{"compound": "BaCoF4", "space_group": "Cmc21", "lab value": "a = 4.21, b = 14.628, c = 5.852 Å (diffraction, on the paper's own axes)", "method": "r2SCAN0", "lattice constant a [Å]": 4.172, "lattice constant b [Å]": 14.519, "lattice constant c [Å]": 5.854}
{"compound": "Hf3Si2", "space_group": "P4/mbm", "lab value": "a = 7 Å (U3Si2 type)", "method": "r2SCAN+D4", "lattice constant a [Å]": 6.991, "lattice constant c [Å]": 3.649}
{"compound": "GdAl2", "space_group": "Fd-3m", "lab value": "a = 7.902 Å (MgCu2 type, X-ray diffraction)", "method": "RPBE", "lattice constant a [Å]": 7.982}
{"compound": "Pd2Al", "space_group": "Pnma", "method": "DFT-PBEsol", "lattice constant a [Å]": 5.384, "lattice constant b [Å]": 4.060, "lattice constant c [Å]": 7.760}
{"compound": "Gd3Ga5O12 garnet", "lab value": "a = 12.376 Å (garnet, high-purity stoichiometric)", "method": "vdW-DF3-opt2", "lattice constant a [Å]": 12.421}
{"compound": "Sm2O3", "space_group": "C2/m", "lab value": "a = 14.16, b = 3.621, c = 8.84 Å (powder X-ray diffraction, on the paper's own axes)", "method": "BEEF-vdW", "lattice constant a [Å]": 14.458, "lattice constant b [Å]": 3.638, "lattice constant c [Å]": 8.951, "cell angle β [degrees]": 100.30}
{"compound": "antifluorite K2O", "lab value": "a = 6.453 Å (fluorite or antifluorite)", "method": "r2SCANh", "lattice constant a [Å]": 6.349}
{"compound": "half-Heusler ZrNiSn", "space_group": "F-43m", "lab value": "a = 6.113 Å (diffraction)", "method": "r2SCANh", "lattice constant a [Å]": 6.098}
{"compound": "cubic BaZrO3", "space_group": "Pm-3m", "lab value": "a = 4.2 Å (cubic perovskite)", "method": "rev-vdW-DF2", "lattice constant a [Å]": 4.205}
{"compound": "Cs2SO4", "space_group": "Pnma", "lab value": "a = 8.239, b = 6.256, c = 10.937 Å (diffraction, on the paper's own axes)", "method": "optB88-vdW", "lattice constant a [Å]": 8.234, "lattice constant b [Å]": 6.231, "lattice constant c [Å]": 10.904}
{"compound": "CsPbI2Br", "space_group": "Pnma", "method": "RPBE", "lattice constant a [Å]": 9.288, "lattice constant b [Å]": 12.156, "lattice constant c [Å]": 9.072}
{"compound": "Cs2ZnGe3Se8", "space_group": "P212121", "lab value": "a = 7.576, b = 12.619, c = 17.654 Å (293 K, diffraction, on the paper's own axes)", "method": "optB86b-vdW", "lattice constant a [Å]": 7.586, "lattice constant b [Å]": 12.388, "lattice constant c [Å]": 17.791}